Computed values

LiSr2MnH6 (lithium strontium manganese hydride) (Fm-3m, cubic) / PBE / heat of formation: -0.4 eV atom⁻¹
TbPt3Ge4 (terbium platinum germanide) (R-3m, rhombohedral) / r2SCAN (remark: 4f moments left out) / net magnetization: 0.0 μB per atom
monoclinic sodium manganese dioxide / r2SCAN / energy lowering from the most stable collinear to a spiral spin structure: 0.6 meV per magnetic atom / spin-spiral rotation angle per unit length: 588 ° per nm / pitch length of the magnetic spiral: 6 Å / deviation from collinearity of the nearest mutually rotated spins in the spin spiral: 12 deg
intermetallic BaHgPb (P-6m2, hexagonal) / r2SCAN / average volume per atom: 34 Å3/atom
Lu3IrAg2Al3 (P-62m) / r2SCAN / heat of formation: -0.6 eV atom⁻¹
LiClO4·H2O (P1, triclinic) / r2SCAN+rVV10 / crystal density: 1.93 g/cc / energy above the lowest-energy combination of other phases: 67 meV atom⁻¹ / cohesive energy (E_coh): 3.23 eV atom⁻¹
niobium tetrafluoride (C2/m, monoclinic) / r2SCAN+rVV10 / heat of formation: -3.1 eV atom⁻¹
NaIn3F6 (sodium indium fluoride) (Fm-3m, cubic) / r2SCAN / heat of formation: -2.4 eV atom⁻¹
B2 CoAl (Pm-3m) / PBE / average volume per atom: 12 Å3/atom
NaAlCrF6 (Pc) / PBEsol / average volume per atom: 12 Å3/atom
Fe2GeO4F (C2/c, monoclinic) / r2SCAN+U / average volume per atom: 13 Å3/atom
Al(CO3)(OH)·H2O (Pc, monoclinic) / HSE06 / computed E_gap: 7.1 eV
Mg3TeSe2 (Imm2) / an optimally tuned hybrid (PBE-based) / tuned fraction of short-range exact exchange: 42.7 % / mean-square spread of the Wannier orbital chosen for optimal tuning: 2.81 Å²
BaLaBiMnO6 (P-1, triclinic) / r2SCAN+U / net magnetization: 0.0 μB per atom
PbVO3 (C2/c) / the learned potential PET-OMATPES, at its own relaxed structure and not DFT's / MLIP-relaxed volume: 15.66 Å3/atom / MLFF-predicted E_form after MLFF relaxation: -1.934 eV atom⁻¹ / MLIP energy above competing phases (MLIP-relaxed structures): 178 meV atom⁻¹; vs experiment: PbVO3 (P4mm): volume = 13.45 Å³/atom (90 K, diffraction)
BiHgO2I (C2/c, monoclinic) / HSE06 / computed direct gap Eg^dir: 2.46 eV
intermetallic Sc2Pt3In (P-3m1, trigonal) / r2SCAN / B0: 147 GPa
vacancy-ordered double perovskite cesium hexachlorotellurate (Fm-3m, cubic) / PBE / net magnetization: 0.0 μB per atom
intermetallic Mn3Pd11 (Cmmm, orthorhombic) / PBE / crystal density: 10.49 g/cc / cohesive energy (E_coh): 3.95 eV atom⁻¹ / DOS(EF): 0.97 per eV per atom
Tl2MgTe2 (thallium magnesium telluride) (P-3m1, trigonal) / r2SCAN+rVV10 / average volume per atom: 32 Å3/atom
NaZnAs (sodium zinc arsenide) (P63/mmc, hexagonal) / r2SCAN / average volume per atom: 22 Å3/atom
Cs2Te (P42/mnm) / HSE06 / computed direct gap Eg^dir: 2.02 eV; vs experiment: Cs2Te (Pnma): band gap = 3.3 eV
LiPt2Cu (Cmmm) / r2SCAN / average volume per atom: 13 Å3/atom
RbTlF2 (rubidium thallium fluoride) (R-3m, rhombohedral) / r2SCAN / heat of formation: -2.4 eV atom⁻¹